DFT (PBEsol) run on Mn1 Sb2 Si1 in P3m1, trigonal finished: cell volume per atom = 26.5 Å³/atom
rVV10 run on Co1 I2 Pd5 in I4/mmm, tetragonal finished: cell volume per atom = 20.8 Å³/atom
DFT (PBEsol) run on Co1 Fe1 in Pm-3m, cubic finished: cell volume per atom = 10.9 Å³/atom; vs measured: volume = 11.66 Å³/atom (diffraction)
rev-vdW-DF2 run on Nb4 S3 Se4 Te1 in Cm, monoclinic finished: cell volume per atom = 21.8 Å³/atom